{"compound": "monoclinic Ga₂AlInAs₂Sb₂", "space_group": "Pm", "method": "PET-MAD-S 1.6 (machine-learned potential)", "volume [Å³/atom]": 27.2}
{"compound": "B2 AuZn", "space_group": "Pm-3m", "method": "PET-OMAD-S (machine-learned potential)", "volume [Å³/atom]": 15.3, "experiment": "volume 15.58 Å³/atom (diffraction)"}
{"compound": "monoclinic BiSbSeTe₂", "space_group": "Pm", "method": "rev-vdW-DF2", "volume [Å³/atom]": 32.0}
{"compound": "orthorhombic Sc₃SN₂", "space_group": "Immm", "method": "DFT-PBE", "volume [Å³/atom]": 13.6}